Simulation summary

Formula; Symmetry; Case; lab value; Functional; Result
MnGa4; Im-3m; -; ordered moment = 0.8 μB (for Mn, at 1.5 K, by neutron powder diffraction, on a polycrystal); r²SCAN+rVV10; "density of states within about 0.4 eV of the Fermi level 0.238 states/eV per atom; largest spin moment on one atom 1.898 μB"
Ti3GeN; Cmcm; neutral nitrogen self-interstitial, calculated in a cell of 30 atoms; -; r²SCAN+rVV10; density of states within about 0.4 eV of the Fermi level 0.496 states/eV per atom